Computed values

Compound & Symmetry & Case & Theory & Remark & Result & lab value \\
\hline
Mn2VGe & Fm-3m & j: 0.95, double counting: fixed, kelvin: 600 & r²SCAN+DMFT at 600 K with J = 0.95 eV and a fixed double counting, paramagnetic & - & Eg (DMFT, paramagnetic) 0.0 eV; largest instantaneous local magnetic moment along one axis from DMFT 2.57 μB & - \\
Sr3Au2Zn3 & Cmcm & - & DFT (r2SCAN) & - & net spin moment 0.00 Bohr magnetons per atom & - \\
(112) Ba24TiSi7O40 surface & I-4m2 & - & DFT (r2SCAN) & - & γ_surf 0.79 J/m^2 & - \\
AgScW2O8 & P2/c & - & DFT (r2SCAN) & - & mean atomic volume 12.2 A^3/atom & - \\
Bi8In7AlO24 & P1 & - & r²SCANh & - & mean atomic volume 13.9 A^3/atom & - \\
Nb5B6 & Cmmm & dilute-limit Cd incorporation & DFT (r2SCAN) & - & enthalpy of solution of Cd substituting for Nb 3.08 eV; heat of solution of cadmium on the niobium sublattice at the solubility limit 3.08 eV; ΔV per Cd-for-Nb substitution 2.4 Å^3 & - \\
CuPdTe4 & P2/m & - & r²SCAN+rVV10 & - & minimum site-exchange energy of two unlike atoms -0.04 eV & - \\
Ag2HgGeTeS3 & Cm & Vac_S & the study of a defect in DD-RSH-CAM (with r²SCAN+rVV10's lattice and size correction) & - & ΔE between deepest V_anion level and nearest band edge (DD-RSH-CAM) 0.07 eV; DD-RSH-CAM donor transition level below the conduction band minimum 1.01 eV & - \\
NaIn3As2Se2 & P-4m2 & - & hybrid DFT (HSE06) & - & calculated smallest direct band-gap energy Eg,dir 1.07 eV & - \\
pyrochlore Cd2Nb2O7 & - & - & hybrid DFT (HSE06) & - & Nv*K* (electrons, HSE06) 1; HSE06 conduction-band effective mass in the light-mass direction 0.38 m_e; HSE06 electron effective mass along the heaviest direction 0.38 m_e; smallest HSE06-calculated vertical energy difference between the electron band and the next band near the CB edge 0.81 eV; assured HSE06 conduction-band complexity factor 1; assured electron density-of-states effective mass (HSE06) 0.37 m_e & - \\
FeB-type MnB & Pnma & double counting: fixed, kelvin: 600 & r²SCAN+DMFT at 600 K with a fixed double counting & - & relative DMFT spectral weight of the magnetic ions at the poorer gap edge (taken as 0 for no gap or a gap set by a wide band) 0.00 % & - \\
(111) RuGa3 surface & P42/mnm & - & DFT (r2SCAN) & - & vacuum work function 4.36 eV & - \\
Rb2GeF6 & P-3m1 & - & TASK & - & calculated energy difference ΔEg between the smallest direct and fundamental band gaps in TASK 0.00 eV & - \\
Zn(N3)2 & P21/c & - & derived from HSE06, and from the study of self-trapping (r²SCAN+rVV10, with the carrier's self-interaction removed), with any spin-orbit correction & - & calculated band gap (including any spin-orbit correction) minus the self-trapped hole level depth 2.71 eV & - \\
CaCrF4 & I4/mcm & - & hybrid DFT (HSE06) & - & calculated smallest direct band-gap energy Eg,dir 5.04 eV & - \\
ilmenite-type ZnGeO3 & - & - & HSE06 with spin-orbit coupling where it matters, over all directions & - & CBM effective mass 0.27 m_e & - \\
(100) Y17Ir6SbO36 surface & P1 & - & DFT (r2SCAN) & may be polar & γ_surf 1.36 J/m^2 & - \\
(101) Y2Zr3Ge4 surface & Pnma & - & r²SCAN+rVV10 & - & vacuum work function 3.74 eV & - \\
Cu2TiTe3 & C2/m & - & r²SCAN+rVV10 & - & density ρ 6.67 g cm⁻³; formation energy with respect to competing phases -30 meV per atom; crystal binding energy relative to isolated atoms 3.93 eV/atom; density of states at the Fermi level 0.05 per eV per atom & - \\
Ag2GaAlSe4 & I-4 & - & G₀W₀@r²SCAN (with r²SCAN's spin-orbit coupling added) & - & calculated G0W0+SOC direct band gap 2.00 eV; lowest direct bandgap relative to the fundamental bandgap (one-shot GW with spin-orbit interaction) 0.00 eV & - \\
tetragonal LaVO4 & I41/amd & Hf on V's site & the study of a defect (r²SCAN, along one configuration coordinate) & - & full width at half maximum of the defect emission at 300 K 0.60 eV; Huang-Rhys factor of the defect 20.2 & - \\
WMo3Se8 & P-6m2 & Bi_Se & r²SCAN+rVV10, against HSE06's band edges & - & donor ionisation energy (EC − ED) 1.25 eV; acceptor level above the VBM 0.31 eV; deepest defect level measured from the nearest band edge 0.31 eV & - \\
Zr2V2FeCo & Amm2 & - & DFT (r2SCAN) & - & density ρ 7.11 g cm⁻³; formation energy with respect to competing phases 52 meV per atom; crystal binding energy relative to isolated atoms 5.13 eV/atom; density of states at the Fermi level 0.87 per eV per atom & - \\
Zr2CSe MAX phase & P63/mmc & - & DFT (r2SCAN) & - & net spin moment 0.00 Bohr magnetons per atom & - \\
RbLiSe & P4/nmm & - & DFT (r2SCAN) & - & formation energy -1.38 eV/atom & - \\
Nb5Se2 & I4/mmm & - & rev-vdW-DF2 & - & mean atomic volume 18.8 A^3/atom & - \\
BaCa3 & P63/mmc & - & r²SCAN+rVV10 & - & density ρ 2.23 g cm⁻³; formation energy with respect to competing phases -5 meV per atom; crystal binding energy relative to isolated atoms 2.22 eV/atom & - \\
MgCdGe2As4 & I-4 & - & DFT (r2SCAN) & - & formation energy -0.26 eV/atom & - \\
La3Pd5Si & Imma & - & r²SCAN+rVV10 & - & net spin moment 0.00 Bohr magnetons per atom & - \\
Hg4CdS5 & P3m1 & - & hybrid DFT (HSE06) & - & calculated band-gap energy 0.66 eV & - \\
GaAs & I4/mmm & - & r²SCAN+rVV10 & - & K0 60 GPa & GaAs (cubic, F-43m): bulk modulus 75 GPa \\
CaFe2O4-type SrY2O4 & - & - & DFT (r2SCAN) & - & modulus of rigidity 68 GPa; Young's modulus (Y) 173 GPa & shear modulus 64 GPa (polycrystal, 99% dense, ultrasonic pulse-echo), Young's modulus 162 GPa (CaFe2O4 type, orthorhombic, ceramic, 298 K, about 99% dense, ultrasonic pulse-echo) \\